| formula | space group | case | expt. | theory | remark | result |
|---|---|---|---|---|---|---|
| LiTlI2 | Cmcm | - | - | DFT (PBEsol) | - | electron effective mass 0.38 mₑ |
| HfV3P2 | I4mm | (110) biaxial strain, ε = -0.75% | - | r2SCAN+SOC | - | near-Fermi-level density of states (DOS, window half-width ≈ 0.2 eV) 0.705 states/eV per atom; energy relative to the unstrained structure 2.312 meV atom⁻¹; ⟨σ∥⟩ (tension positive) -3.637 GPa |
| La2MnO4 | I4/mmm | - | - | PBEsol+SOC | not the ground state | net magnetization 0.59 μB/atom |
| ordered In0.25Al0.75Sb | P3m1 | - | - | hybrid DFT (HSE06) | - | calculated bandgap 1.18 eV |
| ordered Hg0.4Zn0.6S0.4Te0.6 | R3m | - | - | DFT (PBEsol) | - | mean atomic volume 26.8 Å³ per atom |
| HfNb2Mo3N6 | P312 | - | - | hybrid DFT (HSE06) | - | formation enthalpy -0.79 eV atom⁻¹ |
| MgZn4 | I4/m | - | - | DFT (LDA) | - | calculated bandgap 0.00 eV |
| ZrSnSe3Te | P3m1 | - | - | OFR2 | - | calculated bandgap 0.00 eV |
| SrLuAgS3 | Cmcm | - | - | hybrid DFT (HSE06) | - | electron effective mass 0.60 mₑ |
| CuSi2P3 | Cm | - | - | PET-MAD-S 1.6 (machine-learned potential) | - | mean atomic volume 17.8 Å³ per atom |
| Rb2Li2ThO4 | C2/m | - | - | AM05 | - | orientationally averaged electronic relative permittivity εr,∞ 3.430; polarization-averaged long-wavelength refractive index 1.852 |
| BaSrCaF6 | Imm2 | - | - | hybrid DFT (HSE06) | doubtful: it includes the strain energy of another functional's geometry | mixing enthalpy with respect to Immm Ba2CaF6 and Immm Sr2CaF6 9.003 meV atom⁻¹ |
| 4H-Ge | P63/mmc | +3.6% biaxial strain in the (11-20) plane, other dimensions held | - | GFN1-xTB (tight binding) | - | calculated bandgap 0.00 eV |
| Ga2SeTe2 | Imm2 | (001) biaxial strain, ε = +1% | - | DFT (r2SCAN) | without LO-TO splitting | highest optical phonon frequency at Γ 262 cm⁻¹ |
| CaLaPt2As2 | P-3m1 | - | - | hybrid DFT (HSE06) | - | near-Fermi-level density of states (DOS, window half-width ≈ 0.2 eV) 0.184 states/eV per atom |
| Ga5N4Sb | Cm | - | - | r2SCAN+D4+SOC | doubtful: it includes the strain energy of another functional's geometry | formation enthalpy -0.28 eV atom⁻¹ |
| ordered Sn0.5Ge0.5P | I-42d | - | - | DFT (LDA) | doubtful: it includes the strain energy of another functional's geometry | formation enthalpy 0.15 eV atom⁻¹ |
| Ta3Ir2NiZnAl2 | Amm2 | - | - | hybrid DFT (HSE06) | - | mean atomic volume 15.0 Å³ per atom |
| Li2O | Fm-3m | [001], [110] shear strain component = +4.5% | unstrained Li2O (Fm-3m): static permittivity 6 (at 7-15 GHz, before irradiation, microwave cavity perturbation) | r2SCAN+D3(BJ) | - | static dielectric constant κ 6.7 |
| Nb5Ru | P4/mmm | - | - | rVV10 | - | near-Fermi-level density of states (DOS, window half-width ≈ 0.2 eV) 0.839 states/eV per atom |
| NbTa2C2 | R-3m | - | - | DFT (PBEsol) | - | elastic stiffness constant C33 508.6 GPa; elastic stiffness constant C44 165.5 GPa; Poisson's ratio (Hill) 0.245; polycrystalline longitudinal sound velocity 6.358 km s⁻¹; transverse wave speed cT in a polycrystalline solid 3.693 km s⁻¹; Debye temperature (elastic) 524.5 K |
| wolframite-type MgWO4 | P2/c | - | optical gap 4.17 eV (at an unstated temperature, by ultraviolet–visible spectroscopy, on a sample made by solid-state reaction) | hybrid DFT (HSE06) | - | calculated smallest direct gap 4.882 eV |
| CdFe2SiP | I4mm | - | - | vdW-DF-cx | - | near-Fermi-level density of states (DOS, window half-width ≈ 0.2 eV) 0.813 states/eV per atom |
| baddeleyite-type NbNO | P2_1/c | (010) biaxial strain, ε = +1% | NbNO (P21/c): band gap 2.1 eV (film) | hybrid DFT (HSE06) | - | calculated bandgap 2.92 eV |